Simulation summary

DFT-r2SCAN run on Cs₂Hf(BO₃)₂ (R-3m) finished: cell volume per atom = 16 Å³ per atom
HSE06+D3 run on Sc₂TeS₂ (P-3m1) finished: cell volume per atom = 23 Å³ per atom
DFT-HSE06 run on Ag₂ZnGeS₄ (Pc) finished: cell volume per atom = 22 Å³ per atom
DFT-r2SCAN run on TmCuTe2 (R-3m) finished: cell volume per atom = 35 Å³ per atom
r²SCAN+rVV10 run on K2TeOF4 (C2/c) finished: cell volume per atom = 17 Å³ per atom; vs measured: K2TeOF4 (Cmcm): volume 17.95 Å³/atom (diffraction)
r²SCAN+rVV10 run on Au₂SiTe₂Se (Imm2) finished: cell volume per atom = 27 Å³ per atom
r²SCAN+U run on sarcopside-type ferrous phosphate finished: cell volume per atom = 12 Å³ per atom; vs measured: volume 11.52 Å³/atom (60 K, diffraction)
r²SCAN+rVV10 run on USe₂Br₂ (P-1) finished: cell volume per atom = 31 Å³ per atom
DFT-r2SCAN run on Sr₂GaTaO₆ (strontium gallium tantalate) (P4/mcc) finished: cell volume per atom = 12 Å³ per atom; vs measured: Sr2GaTaO6 (I4/m): volume 12.27 Å³/atom (298 K, diffraction)
DFT-r2SCAN run on La₄Pt₃Ag (Pmm2) finished: cell volume per atom = 26 Å³ per atom
r²SCAN+rVV10 run on Ni8Ru (I4/mmm) finished: cell volume per atom = 11 Å³ per atom
r²SCAN+rVV10 run on TaCoSi (Pnma) finished: cell volume per atom = 13 Å³ per atom